Calculated properties

Compound, Symmetry, Functional, Remark, Formation energy [eV per atom], observed
KO3Br, R3m, DFT (PBEsol), -, -0.76, "formation enthalpy = -360.2 kJ/mol (298.15 K, National Bureau of Standards evaluation of thermochemical measurements)"
CuPt-ordered In0.5Al0.5P, -, DFT (PBEsol), -, -0.37, -
Na5Mg, P-62m, PET-OMAD-S (machine-learned potential), -, 0.06, -
ordered ScSb0.75P0.25, #221, DFT (PBEsol), -, -1.04, -
ordered Ta0.5Nb0.5W, #47, PET-OMAD-S (machine-learned potential), -, -0.03, -
Na4HF3, Pm-3m, DFT (PBEsol), -, -2.09, -
antiperovskite Sc3InN, Pm-3m, DFT (PBEsol), -, -1.23, -
AlPSe4, #82, vdW-DF-C09, -, -0.36, -
WTi3, P4/mmm, MACE-MPA-0 (machine-learned potential), -, 0.05, -
ordered Si0.5Ge0.25Sn0.25, #42, r2SCAN meta-GGA, -, 0.19, -
c-BN, -, rVV10, -, -1.26, "formation enthalpy = -266.1 kJ/mol (cubic (c-BN), 298 K)"
MgZn2O3, I4/mmm, DFT (PBEsol), -, -1.87, -
C3Ta2Ti, #139, DFT (PBE), -, -0.78, -
Pt2Y, #227, DFT (PBE), -, -1.10, -
cubic Laves phase HfMo2, -, DFT (PBEsol), -, -0.16, "formation enthalpy = -19.2 kJ/mol (powder, high-temperature direct synthesis calorimetry)"
GaIn2Sb3, #119, DFT (PBE), -, -0.12, -
CuNbPtRu, #99, r2SCAN meta-GGA, -, -0.35, -
MoVC2, R3m, r2SCAN meta-GGA, -, 0.16, -
ordered Sc0.5In0.5N, #156, DFT (PBEsol), -, -0.90, -
As2GaIn2Sb, #119, r2SCAN meta-GGA, -, -0.30, -
Heusler Pd2SnTi, #225, DFT (PBEsol), -, -0.64, -
C3Ta2Zr, #164, DFT-LDA, doubtful: it includes the strain energy of another functional's geometry, -0.80, -
MoW2, #71, MS2, doubtful: it includes the strain energy of another functional's geometry, 0.40, -
CaPd5, #191, PW91, -, -0.40, -